Computed values

Compound  Symmetry  System  Theory  Remark  top zone-centre optical mode [cm⁻¹]  experiment
trigonal As2Ga3N2Sb  P3m1  -  GGA-PBEsol  without LO-TO splitting  656  -
hexagonal CuGdO2  P6_3/mmc  -  GGA-PBEsol  without LO-TO splitting  721  -
cubic In2NPt6  Fm-3m  -  GGA-PBEsol  without LO-TO splitting  396  -
alpha-Sn  -  +1% biaxial strain parallel to (110), zero out-of-plane strain  PET-OMat-S (machine-learned potential)  without LO-TO splitting  173  Sn (alpha (diamond cubic), Fd-3m): highest zone-centre phonon 196.7 cm⁻¹ (film, 300 K, Raman mapping)